Calculated properties

PBEsol gives Ba2CaTe3 (No. 164) a V/N of 38.1 Å^3/atom.
HSE06 predicts that La2MnO4 (I4/mmm) (remark: not the ground state) has a V/N of 14.9 Å^3/atom.
Measurements on unstrained TiTe2 (P-3m1) find a volume of 26.76 Å³/atom (diffraction). r2SCAN+D3(BJ) predicts that 1T-TiTe2 (+0.5% uniaxial strain parallel to [1-100]) has a V/N of 27.0 Å^3/atom.
r²SCAN gives Sn2Ge3S2Te3 (Cm) (-1% uniaxial strain along [100]) a V/N of 27.2 Å^3/atom.
r²SCAN predicts that Sr3Zn3BiAs2H3 (No. 146) has a V/N of 19.9 Å^3/atom.
MS2 predicts that CsCl-type MoAl has a V/N of 15.0 Å^3/atom.
AM05 gives HfWSi2C4 (No. 156) a V/N of 12.1 Å^3/atom.
BLYP predicts that TaRu5Al4 (No. 123) has a V/N of 14.8 Å^3/atom.
As measured, unstrained CuBiW2O8 (P1) has a volume of 13.12 Å³/atom (diffraction). PBEsol predicts that CuBiW2O8 (No. 1) ((001) biaxial strain, ε = -1%) has a V/N of 13.2 Å^3/atom.
MACE-MPA-0 (machine-learned potential) predicts that TaP (No. 109) ((001) biaxial strain, ε = +1.6%) has a V/N of 15.8 Å^3/atom.
MACE-MPA-0 (machine-learned potential) gives BaPtO3 (No. 12) a V/N of 16.1 Å^3/atom.
PET-MAD-S 1.6 (machine-learned potential) predicts that Pt2Ge (No. 139) has a V/N of 16.5 Å^3/atom.